Computed values

formula & symmetry & case & functional & volume [Å³/atom] & lab value \\
\hline
monoclinic BaO6Sr2Zn3 & C2 & at 3 GPa & PBEsol & 15.0 & - \\
trigonal Ag3Bi2Ce & P-3m1 & - & HISS & 25.0 & - \\
tetragonal Al2IrMo5 & P-4m2 & - & PBEsol & 14.8 & - \\
orthorhombic monochlorogermane & Cmc21 & at 6 GPa & r2SCAN+D3(BJ) & 12.0 & - \\
rhombohedral Mg2Ti3 & R-3m & -1.6% biaxial strain in the (0001) plane & r2SCAN & 18.5 & - \\
trigonal ordered Cd0.5Hg0.5S & P3m1 & 3 + 3 superlattice & PET-OMAD-S+D3(BJ) (machine-learned potential) & 24.3 & - \\
trigonal BeMgSe3Zn & P3m1 & - & r2SCANh & 21.9 & - \\
rhombohedral discandium trisulfide & R-3c & - & GAM & 21.5 & - \\
rhombohedral Sb2Se2Te & R3m & -0.5% uniaxial strain along [0001] & rev-vdW-DF2 & 28.9 & unstrained Sb2Se2Te (R3m): volume 28.79 Å³/atom (diffraction) \\
cubic FeGeMn2 & F-43m & - & MACE-MPA-0 (machine-learned potential) & 11.8 & - \\
tetragonal GaIrO4 & I41md & - & PBEsol & 10.3 & - \\
cubic RuTaTiW & F-43m & - & LDA & 14.9 & - \\
cubic Be4O3Se & P-43m & - & SevenNet-0 (machine-learned potential) & 9.5 & - \\
orthorhombic ordered BaZn2AlSi0.5Ge0.5 & Amm2 & -1.5% uniaxial strain along [001] & r2SCAN & 21.6 & - \\
trigonal Cd6SeTe5 & P3m1 & - & PET-OMat-S (machine-learned potential) & 35.2 & - \\
orthorhombic AuSi3Sr & Fmm2 & - & HSE06 & 19.4 & - \\